First-principles data

wolframite-type InNbO4 by rVV10 → cell length a 4.905 Å, b 5.886 Å, unit cell dimension c 5.226 Å, β 91.01 deg [experiment: a = 4.843, b = 5.771, c = 5.149 Å (powder X-ray diffraction at ambient conditions, on the paper's own axes)]
alpha-Sb2O3 by DFT-HSE06 → cell length a 11.503 Å [experiment: a = 11.162 Å (cubic)]
orthorhombic MoPt (space group Pmma, No. 51) by DFT (LDA) → cell length a 4.429 Å, b 2.703 Å, unit cell dimension c 4.885 Å [experiment: a = 4.475, b = 2.729, c = 4.914 Å (on the paper's own axes)]
hexagonal BaV6O11 (space group P63/mmc, No. 194) by optB88-vdW → cell length a 5.823 Å, unit cell dimension c 13.244 Å
tetragonal Tl2TeBr6 (space group P4/mnc, No. 128) by PBE+D3 (remark: D3 may have made this false) → cell length a 7.583 Å, unit cell dimension c 10.796 Å [experiment: a = 7.468 Å (X-ray powder diffraction)]
thiospinel CuRh2S4 by SCAN → cell length a 9.787 Å [experiment: a = 9.72 Å (spinel)]
tetragonal SrFe2As2 (space group I4/mmm, No. 139) by revPBE+D3 → cell length a 3.880 Å, unit cell dimension c 11.800 Å [experiment: a = 3.929, c = 12.317 Å (ThCr2Si2 type, single crystal, 250 K, single-crystal x-ray diffraction)]
tetragonal ErVO4 (space group I41/amd, No. 141) by vdW-DF3-opt2 → cell length a 7.073 Å, unit cell dimension c 6.240 Å [experiment: a = 7.098, c = 6.272 Å (diffraction)]
tetragonal CeC2 (space group I4/mmm, No. 139) by DFT-PBEsol → cell length a 3.706 Å, unit cell dimension c 6.252 Å [experiment: a = 3.878, c = 6.488 Å]
Ba (space group Im-3m) by revPBE → cell length a 5.118 Å [experiment: a = 5.019 Å (bcc, 293 K)]
L12 PdAu3 by AM05 → cell length a 4.022 Å
cubic OsTe2 (space group Pa-3, No. 205) by r2SCAN0 → cell length a 6.389 Å [experiment: a = 6.397 Å (pyrite)]
rock-salt KBr (space group Fm-3m) by BLYP → cell length a 6.816 Å [experiment: a = 6.59 Å (rock salt, single crystal, X-ray diffraction)]
cubic LaTi2Al20 (space group Fd-3m, No. 227) by optB88-vdW → cell length a 14.775 Å [experiment: a = 14.771 Å (298 K, diffraction)]
orthorhombic HoCoO3 (space group Pnma, No. 62) by r2SCAN0 → cell length a 5.339 Å, b 7.289 Å, unit cell dimension c 5.085 Å [experiment: a = 5.416, b = 7.375, c = 5.144 Å (diffraction, on the paper's own axes)]
Cs3As (space group P63cm) by rVV10 → cell length a 10.819 Å, unit cell dimension c 11.232 Å [experiment: a = 10.783, c = 11.147 Å (293 K, diffraction)]
L12 LuPt3 (space group Pm-3m) by BLYP → cell length a 4.164 Å [experiment: a = 4.027 Å (diffraction)]
Cu2NiSn (space group Fm-3m) by DFT-r2SCAN → cell length a 6.004 Å [experiment: a = 5.964 Å (diffraction)]
kagome Fe3Sn2 by B3LYP → cell length a 5.463 Å, unit cell dimension c 21.031 Å [experiment: a = 5.344, c = 19.845 Å (rhombohedral)]
hexagonal Sc5Sn3 (space group P63/mcm, No. 193) by r2SCAN+D3 → cell length a 8.379 Å, unit cell dimension c 6.047 Å [experiment: a = 8.35, c = 6.055 Å (diffraction)]
1T-NiTe2 (space group P-3m1) by r2SCAN+D3 → cell length a 3.846 Å, unit cell dimension c 5.251 Å [experiment: a = 3.86, c = 5.28 Å (C6)]
tetragonal Re2Al (space group I4/mmm, No. 139) by r2SCAN+D3 → cell length a 2.975 Å, unit cell dimension c 9.518 Å [experiment: a = 2.98, c = 9.58 Å (powder)]
beta-Ag8SnSe6 by revPBE+D3 (remark: it relaxed far from the starting structure) → cell length a 7.815 Å, b 7.655 Å, unit cell dimension c 10.893 Å [experiment: a = 11.07 Å (β', 298 K, on the paper's own axes)]
monoclinic NaAsS2 (space group P21/c, No. 14) by DFT-r2SCAN → cell length a 5.855 Å, b 11.526 Å, unit cell dimension c 5.608 Å, β 90.65 deg